DFT results

| formula | space group | case | experiment | method | remark | net spin moment [μB per atom] |
|---|---|---|---|---|---|---|
| Hf2Ir2CoNiAl2 | P-4m2 | -1% uniaxial strain along [100] | - | DFT (PBEsol) | - | 0.1 |
| TiMgInCl₆ | P312 | on the lattice of InCdTiCl6 | - | TASK | - | 0.1 |
| CoPd3 | P63/mmc | - | CoPd3 (alloy, Fm-3m): saturation moment per atom = 0.85 μB (magnetic induction) | TASK | - | 0.8 |
| NiCo₂Fe₈Mn | Pmm2 | on the lattice of MnFe8Pt2Ni | - | hybrid DFT (HSE06) | doubtful: the cell isn't fully relaxed | 2.8 |
| Ta2Mn3Al | P4/mmm | - | - | DFT (PBEsol) | - | 0.3 |
| Cu₄Ti₃ | I4/mmm | - | - | DFT (PBEsol) | - | 0.1 |
| Ga₂Mn₅Ge | I-4m2 | +2% biaxial strain in the (001) plane, other dimensions held | - | HSE12s | not the ground state | 0.0 |
| Ni₂PdPtMn₂ | P4/mmm | at 4 GPa | - | DFT (r2SCAN) | - | 1.7 |
| Fe2Pd5 | C2/c | -2.4% uniaxial strain along [010] | - | EV93 | - | 1.1 |
| Ni₃Ir₄Fe₂ | C2/m | - | - | DFT-LDA | not the ground state | 0.5 |
| V₂Ba₃O₆ | I4/mmm | - | - | OFR2 | - | 0.3 |
| InPd₄Mn₂As | R-3m | - | - | hybrid DFT (HSE06) | - | 1.2 |
| RuCr₃V₂ | R-3m | on the lattice of Ta2Cr3Ru | - | DFT (r2SCAN) | - | 0.3 |
| Rh₂CrSe₄ | C2/m | spins parallel | - | DFT (r2SCAN) | - | 0.5 |
| Fe6GaCd | P4/mmm | on the lattice of Fe6GaIn | - | BEEF-vdW | - | 1.8 |
| FeCaSrMgO₆ | F-43m | - | - | SCAN | - | 0.4 |
| TiFe2Al | P4/mmm | -2.25% biaxial strain in the (100) plane, other dimensions held | unstrained TiFe2Al (phase not stated): saturation moment per atom = 0.0275 μB (4.2 K) | PBEsol+SOC | - | 0.1 |
| IrMnO₄ | P2/m | - | - | DFT-LDA | - | 0.4 |
| CrZr₄N₅ | R-3m | - | - | DFT-LDA | - | 0.2 |
| CrRuFeGa | F-43m | - | - | DFT (r2SCAN) | - | 0.8 |
| MnFe11Ir4 | Pm-3m | +0.8% biaxial strain in the (001) plane | - | DFT (r2SCAN) | - | 2.4 |
| Mn6InGa3Al2 | Cm | - | - | DFT (PBEsol) | - | 1.2 |
| RhFeBaO₆ | P312 | - | - | DFT-LDA | - | 0.1 |
| AlCr | Fd-3m | - | - | HISS | - | 0.0 |
| TiTaS₂Se₂ | - | isolated sheet | - | MVS | doubtful | 0.2 |
| Co₆TaHf₂Sc₃ | Cmmm | on the lattice of Sc3Hf2TaIr6 | - | DFT (r2SCAN) | - | 0.4 |
| DyCu3B2 | P6/mmm | - | - | PBEsol+SOC | - | 0.8 |
| GdKSSe | R3m | on the lattice of KLaSSe | - | PBEsol+U+SOC | - | 1.7 |
| Al₄Co₅Si | P4/mmm | - | - | PBEsol+SOC | - | 0.1 |
| inverse Heusler CoMn₂Ge | F-43m | - | saturation moment per atom = 0.7475 μB (polycrystal, 5 K, SQUID) | DFT (r2SCAN) | - | 1.8 |
| FeNi2Au | R-3m | - | - | DFT (PBEsol) | - | 1.0 |
| Mn2RuGa | P4/mmm | at 8 GPa | Mn2RuGa (C1b, F-43m): saturation moment per atom = 0.1 μB (cubic film) | SCAN | - | 0.0 |